compound & space group & case & measured & theory & remark & result \\
\hline
Na10EuPb12 & I-43m, #217 & - & - & PBE+U & - & largest spin moment on one atom 6.750 μB \\
Mg4SeTe3 & Cm, #8 & +1.5% (001) biaxial strain & - & PBE & - & calculated band gap 1.9 eV \\
Ge3Si3N8 & R3, #146 & - & - & SevenNet-l3i5 (machine-learned potential) & - & volume 11 Å³ per atom \\
magnesium hydride & Pa-3, #205 & - & - & r2SCAN & - & static permittivity 22 \\
Ca2InNiO5 & Ima2 & - & - & r2SCAN & - & net moment 0.1 μB per atom \\
ZrMn6Al3As3 & P-6m2, #187 & - & - & PET-OMat-S (machine-learned potential) & - & volume 14 Å³ per atom \\
Pb2In & I4/mmm, #139 & fixed Hg2In cell & - & PBE+D3(BJ) & - & density of states within about 0.2 eV of the Fermi level 0.473 states/eV per atom; mean Fermi velocity 13.38 10⁵ m/s \\
Fe3Co2Mn & P4/mmm & - & - & PBEsol & - & density of states within about 0.2 eV of the Fermi level 0.888 states/eV per atom; largest spin moment on one atom 2.754 μB \\
Ga3PAs2 & Imm2, #44 & ε_[001] = -2.25%, uniaxial & - & HSE06@PBE & - & calculated smallest direct gap 1.322 eV \\
Co2TiRuSi8 & Pmm2 & - & - & r2SCAN & - & energy of formation -0.3 eV per atom \\
MgCdZnO3 & Cm, #8 & - & - & PBEsol & - & lowest optical phonon at the zone centre (negative if imaginary) 86.17 cm⁻¹ \\
NiY2O4 & I4/mmm & - & - & r2SCAN & - & net moment 0.3 μB per atom \\
SnGeSb4Te8 & Cm, #8 & ε_[001] = -1%, uniaxial & - & PBEsol0 & doubtful: the step to a band edge, which was taken from another method's bands, may not hold here & calculated smallest direct gap 1.006 eV \\
InGa3Sb4 & Pm, #6 & ε_[001] = -4.5%, uniaxial & - & PBE & - & energy relative to the unstrained cell 13.43 meV/atom; uniaxial stress, positive in tension -3.011 GPa \\
CuGaS2 & P4/mmm & -1.6% uniaxial strain along [001] & - & LDA (VWN) & - & density of states within about 0.2 eV of the Fermi level 0.367 states/eV per atom; mean Fermi velocity 7.167 10⁵ m/s \\
Li2MnN2 & P-3m1, #164 & ε_[1-100] = -0.75%, uniaxial & - & r2SCAN & - & lowest optical phonon at the zone centre (negative if imaginary) 326.3 cm⁻¹ \\
half-Heusler TaFeSb & F-43m, #216 & - & band gap = 0.53 eV (room-temperature FTIR reflectance) & GLLB-SC & - & calculated band gap 1.7 eV \\
La2FeAlO6 & Fm-3m & - & - & r2SCAN & - & largest spin moment on one atom 3.903 μB \\
CdZnSeS & Pmm2, #25 & -1% (001) biaxial strain & Cd0.5Zn0.5S0.5Se0.5 (wurtzite, P63mc): band gap = 2.43 eV (film, 300 K, optical transmission) & GW (G₀W₀@PBE) & - & calculated band gap 1.6 eV \\
tin carbide & P6_3mc, #186 & input structure in space group P63mc & - & r2SCAN & - & volume 16 Å³ per atom \\
PbCdSSe & R3m, #160 & -1.5% (0001) biaxial strain & - & vdW-DF-C09 & - & calculated smallest direct gap 1.404 eV \\
GeSn2N4 & Pm, #6 & external pressure of 2 GPa & - & PBEsol & - & mean electron mass 0.15 electron masses \\
Hf2ZrS6 & P-3m1, #164 & applied [11-20]–[1-100] shear of +3% & - & optB88-vdW & doubtful & mean electron mass 0.59 electron masses \\
cubic boron phosphide & - & - & density = 2.966 g/cm³ (diamond-like), a = 4.538 Å (zincblende, 298 K) & rVV10 & - & density 2.902 g/cm³; mean distance to the nearest neighbour 1.980 Å; lattice constant a 4.573 Å; shortest distance from B to another atom 1.980 Å \\
MgHgTe2 & R-3m, #166 & - & - & PET-MAD-S 1.6 (machine-learned potential) & - & volume 28 Å³ per atom \\
InGaAl2N4 & P-42m, #111 & external pressure of 7.5 GPa & - & MACE-MPA-0+D3(BJ) (machine-learned potential) & - & lowest optical phonon at the zone centre (negative if imaginary) 144.4 cm⁻¹ \\
HfSnSSe3 & - & ultrathin sheet, strained +1.5% along both in-plane axes & - & PBE & - & energy relative to the unstrained cell 1.487 meV/atom; mean in-plane stress, positive in tension 0.389 N/m \\
Ni4CdGe & P-6m2, #187 & - & - & PET-OMat-S (machine-learned potential) & - & lowest optical phonon at the zone centre (negative if imaginary) -67.19 cm⁻¹ \\
Ga3AlAs4 & Amm2, #38 & applied [100]–[010] shear of +2.25% & - & PBEsol & without LO-TO splitting & top optical phonon 361 cm⁻¹ \\
ZnHgS2 & R-3m, #166 & - & - & r2SCAN+rVV10+SOC & doubtful: it includes the strain energy of another functional's geometry & energy of formation -0.4 eV per atom \\
Ga2Al2AsSb3 & R3m, #160 & ε_[0001] = -2.25%, uniaxial & - & r2SCAN & without LO-TO splitting & top optical phonon 344 cm⁻¹ \\
Y2Sc4InN7 & Cm, #8 & ε_[100] = -0.75%, uniaxial & - & PET-OMAD-S (machine-learned potential) & - & energy relative to the unstrained cell 0.592 meV/atom; uniaxial stress, positive in tension -2.126 GPa \\